Computed values

Calculations on YOs2Si2 (space group I4/mmm, #139) with LDA yield an atomic volume of 16.1 A^3/atom. With LDA, we obtain for AlBN2 (space group Cm, #8) (+0.5% biaxial strain in the (010) plane) an atomic volume of 8.5 A^3/atom. Calculations on diamond-cubic Ge (space group Fd-3m) (at 1 GPa) with LDA yield an atomic volume of 21.6 A^3/atom. When Ge (Fd-3m) at ambient pressure is measured, the volume is 22.64 Å³/atom (298 K, diffraction). With mBEEF, we obtain for TaTiMo2P4 (space group Pmm2, #25) an atomic volume of 14.7 A^3/atom. With SCAN+rVV10, we obtain for ZnScIrPt (space group F-43m, #216) an atomic volume of 14.8 A^3/atom. Calculations on K2GeF2Cl4 (space group I4/mmm, #139) with LDA yield an atomic volume of 20.6 A^3/atom. Calculations on Pb4CGe3 (space group P-4m2) with r²SCAN yield an atomic volume of 28.4 A^3/atom. Calculations on Mg3Zn2S2SeTe2 (space group Cm, #8) with PET-OMat-S (machine-learned potential) yield an atomic volume of 26.4 A^3/atom.